Calculations on CaMgSe2 (space group R-3m) with HSE yield a calculated lowest direct band-gap energy E_dir of 3.611 eV and a hole effective mass mh* harmonically averaged over directions of 0.404 mₑ. With r2SCAN+D3(BJ), we obtain for chalcostibite copper antimony disulfide a volume per atom of 20.4 Å^3/atom. In experiments on it, the volume is 20.69 Å³/atom (diffraction). Calculations on Th2NAsO (space group P3m1) (+1.5% biaxial strain parallel to (0001)) with GGA-PBEsol yield an energy difference ΔE with respect to the unstrained lattice of 6.493 meV atom⁻¹ and a mean in-plane normal stress in the tension-positive convention of 3.481 GPa. Calculations on Zn3GeAl (space group P6_3mc) with HSEsol (remark: doubtful: the k-mesh, or the interpolation on it, may be too coarse) yield a DOS within ~0.2 eV of EF of 0.300 states/eV per atom. With LC-ωPBE, we obtain for AgInGeTeS3 (space group P1) a calculated VBM–CBM gap of 7.01 eV. Calculations on KNaAg2Te2 (space group P-3m1) with DFT-LDA (remark: doubtful: the gap is so narrow that the bands may be inverted) yield a hole effective mass mh* harmonically averaged over directions of 0.076 mₑ. With r2SCANh, we obtain for RuNO2F6 (space group Cmmm) (at 4.5 GPa) a largest local magnetic moment (spin contribution) of 1.862 μ_B. Calculations on RuNiGaMg (space group Pmmm) with r²SCAN yield a DOS within ~0.2 eV of EF of 0.404 states/eV per atom, an average electron speed at the Fermi level of 4.941 10⁵ m/s, an isotropically averaged Drude plasma energy of 4.920 eV and a directionally averaged resistivity–mean free path product of 12.64 10⁻¹⁶ Ω m². With r2SCAN+D3(BJ), we obtain for GaAl2P2As (space group I-4m2) ((001) plane strained biaxially by +4.5%, remaining dimensions unchanged) a calculated VBM–CBM gap of 1.65 eV. Calculations on Cu2In2SeSTe2 (space group C2) with r2SCAN+D3(BJ)-ATM (remark: doubtful: the gap is so narrow that the bands may be inverted) yield an electron effective mass m* of 0.05 mₑ. With GGA-PBEsol, we obtain for Ca3Ga2O6 (space group I4/mmm) a B0 of 135 GPa. With optB88-vdW, we obtain for La3Zn2Sn (space group P4/mmm) a DOS within ~0.2 eV of EF of 0.947 states/eV per atom.